First-principles data

We ran DFT-r2SCAN on Zn12Mg [R-3, No. 148] and found that its atomic volume is 14.7 A^3/atom.
We ran HSE06+D3 on HgSbS2Br [C2/m] and found that its calculated bandgap energy is 1.97 eV.
When CuI3 [Cm, No. 8] is calculated with DFT-HSE06, the calculated bandgap energy is 1.29 eV.
When K2HfB2O6 [R-3m, No. 166] is calculated with r2SCAN, of the electrons alone, at long wavelengths, the optical index n is 1.721 and the birefringence magnitude is 0.150.
We ran DFT-r2SCAN on Nb2Ba3O8 [R-3m, No. 166] and found that its calculated bandgap energy is 2.70 eV.
When LiSn2As2 [R-3m] is calculated with DFT-r2SCAN, the 300 K resistivity of 8-nm-wide square nanowires calculated with the r²SCAN functional is 109.8 micro-ohm cm.
When TiGeTe4 [Cmc21, No. 36] is calculated with r2SCAN+rVV10, the effective mass of electrons is 0.63 m_0.
We ran DFT-r2SCAN on Al2Th3Si3H [P-62m, No. 189] and found that its magnetic moment per atom is 0.00 μB/atom.
When Ga2NaKSe4 [I422, No. 97] is calculated with DFT-r2SCAN, the optical permittivity ε_opt is 5.52.
We ran DFT-r2SCAN on Sn2TeI2 [P-3m1, No. 164] and found that its magnetic moment per atom is 0.00 μB/atom.
In the lab, SnLi (P2/m) shows a volume of 20.53 Å³/atom (diffraction). We ran DFT-r2SCAN on SnLi [I4/mmm, No. 139] and found that its atomic volume is 20.3 A^3/atom.
When AlB2-type NbB2 [P6/mmm, No. 191] is calculated with DFT-r2SCAN, the Allen-Dynes logarithmic average frequency ω_ln calculated with the r2SCAN functional is 30.1 meV, the intrinsic London penetration depth calculated with r²SCAN is 31 nm, the clean-limit coherence length (r2SCAN) is 53 nm, the superconducting gap variation over the Fermi surface (r2SCAN) is 50 % and the twice the first moment of the Eliashberg function α²F(ω) in r2SCAN is 1532 meV².
We ran r2SCAN+rVV10 on Be(N3)Br [C2/c] and found that its minimum optical vibrational frequency is 51 1/cm, its maximum zone-center phonon frequency with LO-TO splitting is 2420 1/cm, its total width of the hyperbolic bands is 390 1/cm and its wavenumber of the lowest infrared-active vibration is 387 1/cm.
Experiment gives BeSO4 (I-4) a density of 2.5 g/cm³ (tetragonal, 298 K). We ran r2SCAN+rVV10 on BeSO4 [I-4] and found that its ρ is 2.58 g/cm3, its energy relative to competing phases is -174 meV per atom and its cohesive energy is 5.08 eV atom⁻¹.
We ran DFT-HSE06 on NaPF6 [Fm-3m, No. 225] and found that its calculated bandgap energy is 9.80 eV.
We ran r2SCAN+rVV10 on Ti2Rb2O5 [C2/m, No. 12] and found that its atomic volume is 16.3 A^3/atom.
We ran G0W0 with spin-orbit coupling on ScKTe2 [R-3m, No. 166] and found that its calculated bandgap energy is 1.83 eV.
When ZnTc2Ti5 [P4/mmm, No. 123] is calculated with DFT-r2SCAN, the magnetic moment per atom is 0.00 μB/atom.
When Zn2CaSi2 [I4/mmm, No. 139] is calculated with PBEsol, quasi-harmonic to first order, the average linear thermal expansion coefficient at 300 K (PBEsol) is 16.1 ppm/°C, the PBEsol mean coefficient of linear thermal expansion (CLTE) between 300 and 1000 K is 17.1 ppm/°C, the Grüneisen γ (PBEsol, 300 K) is 1.65 and the PBEsol temperature derivative of pressure at constant volume at 300 K is 3.59 MPa/K.
We ran crystal optics for second-harmonic generation (r2SCAN+rVV10's bands, shifted to HSE06's gap) on TlLiHPO3 [C2, No. 5] (wavelength: 1064) and found that its walk-off angle along the optimal phase-matching direction at 1064 nm is 0.9 deg, its 1064 nm birefringence is 0.045 and its shortest phase-matching SHG output wavelength is 473 nm.
We ran DD-r2SCANH with spin-orbit coupling on SnZr3O8 [P2, No. 3] and found that its calculated bandgap energy is 6.13 eV.
We ran anisotropic Eliashberg theory in r2SCAN on Zr2ReTc3 [P63/mmc] and found that its anisotropic Eliashberg T_c (r2SCAN) is 11.6 K.
We ran r2SCAN+rVV10 on PaNaKr2Cl6 [P-3m1, No. 164] and found that its ρ is 3.19 g/cm3, its energy relative to competing phases is 41 meV per atom and its cohesive energy is 3.32 eV atom⁻¹.
We ran optB86b-vdW on NO2PF6 [R-3, No. 148] and found that its E_form is -1.88 eV atom⁻¹.